Computed values

Compound & Space group & System & Functional & Remark & Result & lab value \\
\hline
aluminum phosphate & I$\bar{4}$ & neutral copper in an interstitial position, 48-atom supercell at -1.5% (001) epitaxial strain & hybrid DFT (HSE06) & doubtful & computed maximum gap around the Fermi energy 2.590 eV & undoped AlPO4 (phase not stated): optical gap 8.1 eV \\
LaCuOSe & P4/nmm & neutral La vacancy, 32-atom cell & DFT-PBE & - & computed maximum gap around the Fermi energy 1.784 eV; computed energy of the lowest unoccupied state relative to the highest occupied state 0.000 eV & undoped LaCuOSe (tetragonal, P4/nmm): band gap 2.82 eV (direct) \\
spinel hafnium(IV) nitride & - & neutral hafnium interstitial, supercell of 28 atoms & DFT-PBE & doubtful & computed maximum gap around the Fermi energy 0.357 eV & undoped Hf3N4 (I-43d): band gap 1.8 eV (at an unstated temperature, by x-ray absorption and emission) \\
KCaCO3F & P-6m2 & - & DFT-PBE & - & computed maximum gap around the Fermi energy 4.363 eV; computed energy of the lowest unoccupied state relative to the highest occupied state 4.363 eV & - \\
ordered In$_{0.5}$Ga$_{0.5}$S & R3m & neutral gallium antisite on the indium site, supercell of 28 atoms & PBE+D3(BJ) & - & computed maximum gap around the Fermi energy 0.982 eV; computed energy of the lowest unoccupied state relative to the highest occupied state 0.982 eV & - \\
ordered Mg$_{0.2}$Cd$_{0.4}$Zn$_{0.4}$Te$_{0.1}$S$_{0.9}$ & R3m & two widely spaced dopants & vdW-DF-C09 & doubtful: the cells may differ in a second way, such as a distortion that only some of them made, so their differences needn't come from the stated change & computed maximum gap around the Fermi energy 1.065 eV; computed energy of the lowest unoccupied state relative to the highest occupied state 1.065 eV & - \\
Ge3Si5 & C2/c & neutral Ge-on-Si antisite (site 3 of 3), 32-atom cell & HSE06@PBE & - & computed maximum gap around the Fermi energy 1.134 eV; computed energy of the lowest unoccupied state relative to the highest occupied state 1.134 eV & - \\
SnGeSiN$_4$ & Cm & bismuth replacing tin, sublattice concentration 1/4 & DFT-PBEsol & - & computed maximum gap around the Fermi energy 0.276 eV; computed energy of the lowest unoccupied state relative to the highest occupied state 0.000 eV & - \\
MnCaF$_4$ & I4/mcm & - & DFT (r2SCAN) & - & computed maximum gap around the Fermi energy 3.246 eV; computed energy of the lowest unoccupied state relative to the highest occupied state 3.246 eV & - \\
ordered In$_{0.8}$Al$_{0.2}$As & Cm & neutral missing arsenic atom (site 4 of 5), supercell of 30 atoms & PBE0 & doubtful: the moment doesn't fit the electron count, so bands are partly filled on this k-mesh & computed maximum gap around the Fermi energy 0.210 eV; computed energy of the lowest unoccupied state relative to the highest occupied state 0.000 eV; total spin magnetic moment of the cell 0.500 μ_B; largest atomic spin magnetic moment 0.048 μ_B & - \\
GeSi7 & R3m & - & DFT-PBE & - & computed maximum gap around the Fermi energy 0.636 eV; computed energy of the lowest unoccupied state relative to the highest occupied state 0.636 eV & - \\
CuThRbS$_3$ & Cmcm & neutral hydrogen in an interstitial position, supercell of 36 atoms & HSE03 & doubtful & computed maximum gap around the Fermi energy 1.370 eV & - \\